DFT results

## MnO in R-3m
rigid-ion Morse (force field) results
remark: doubtful
volume per atom: 10.9 Å³/atom
measured: MnO (Fm-3m): volume = 10.96 Å³/atom (diffraction)

## C6 Mo1 Ta5 in C2/m, under 5 GPa
PET-OMat-S (machine-learned potential) results
volume per atom: 10.9 Å³/atom

## BiSbS3 in C2, +3% biaxial strain in the (001) plane
HSE06@PBE results
calculated energy band gap: 1.53 eV

## Re1 Se4 Ti1 in P-6m2
DFT (LDA) results
remark: doubtful: it includes the strain energy of another functional's geometry
ΔEf: -0.59 eV per atom

## Li3CoNi4O8 in C2/m
PBE+U results
ΔEf: -1.51 eV per atom

## Co5 Fe6 Ni1 in Cmmm, (001)-plane biaxial strain: -0.5%
DFT-r2SCAN results
D(E) averaged from about 0.4 eV below to about 0.4 eV above EF: 0.619 states/eV per atom
spin polarization near EF: -57.05 %
max. atomic spin moment ms: 3.087 μB
strain energy Es: 0.394 meV atom⁻¹
mean in-plane stress (negative in compression): -1.139 GPa

## Al3 As4 In1 in Cm, -2% [001] uniaxial strain
DFT-HSE06 results
calculated energy band gap: 1.90 eV

## rock-salt titanium mononitride in Fm-3m, +0.5% [110] uniaxial strain
MEAM (force field) results
strain energy Es: 0.361 meV atom⁻¹
uniaxial stress (tension positive): 2.417 GPa